Calculated properties

compound & space group & system & functional & remark & volume [Å³/atom] & measured \\
\hline
Sc$_2$TiO$_5$ & Cmc2$_1$ & - & r²SCAN & - & 12.5 & - \\
L12 Fe$_3$Ga & - & - & HSE06 & - & 12.7 & volume = 12.45 Å³/atom (diffraction) \\
Heusler Co$_2$FeSi & - & under uniaxial strain of -3.6% in the [001] direction & PBEsol & - & 10.6 & - \\
Ga$_3$Al$_2$AsP$_4$ & Imm2 & - & PET-OMat-S (machine-learned potential) & - & 21.4 & - \\
FrLi3S2 & P-3m1 & +1% biaxial strain in the (10-10) plane & r2SCAN+D4+SOC & - & 33.2 & - \\
Na$_2$In$_4$I$_3$Cl$_3$ & C2 & - & PBEsol & - & 30.8 & - \\
Zr3S2Se4 & P-3m1 & -2% biaxial strain in the (0001) plane & GFN1-xTB (tight binding) & doubtful: it relaxed to a cell whose proportions differ from the given one's by over 8% & 22.9 & - \\
kesterite-type Cu$_2$ZnGeTe$_4$ & - & - & LDA & - & 26.2 & - \\
CdGaAsS & R3m & - & MACE-MPA-0 (machine-learned potential) & - & 25.1 & - \\
MnPdNi$_4$ & F$\bar{4}$3m & - & r²SCAN & doubtful & 12.0 & - \\
Hf$_2$SSe$_3$ & Pm & - & rVV10 & - & 25.1 & - \\
Ag2InGaSe2Te2 & C2 & - & r2SCAN+rVV10 & - & 28.8 & - \\
AuLi & P2$_1$3 & - & LDA & - & 14.2 & - \\
Na$_3$TaSSe$_3$ & R3m & - & HSE06 & - & 44.7 & - \\
BaInSi2Ge & Imm2 & - & r²SCAN & - & 24.7 & - \\
Sr$_2$CdBr$_6$ & P$\bar{3}$1m & under 1.5 GPa pressure & PET-OMat-S+D3(BJ) (machine-learned potential) & - & 31.7 & - \\